formula  symmetry  system  experiment  theory  calculated band gap [eV]
SrMgSe2  R-3m  biaxial ε_∥ = -2.25%, (0001) plane  -  HSE06@PBE  3.20
AlB7N8  Imm2  -  -  vdW-DF2  3.16
Bi4AsO4Br  C2/m  -  -  HSE06@PBE  0.64
Co2SiO4  Fd-3m  biaxial ε_∥ = +3%, (001) plane  -  PBE  0.00
zinc-blende CdS  F-43m  -  band gap 2.5 eV  PBE  1.14
TiHf3C3N  R3m  -  -  PBEsol  0.00
tetragonal BaTiO3  -  biaxial ε_∥ = +3%, (110) plane  unstrained BaTiO3 (tetragonal, P4mm): band gap 3.3 eV  HSE06  3.16
WVO4  Cmmm  -  -  LDA+U  0.00